Calculated properties

Within PET-MAD-S 1.6+D3(BJ) (machine-learned potential), 2H beta-gallium monoselenide (-2.25% (0001) biaxial strain, out-of-plane dimension fixed) (remark: without LO-TO splitting) is found to have a highest zone-center phonon of 315 cm⁻¹. As measured, unstrained GaSe (hexagonal layered (beta), P63/mmc) has a highest zone-centre phonon of 306.4 cm⁻¹ (single crystal, Raman scattering).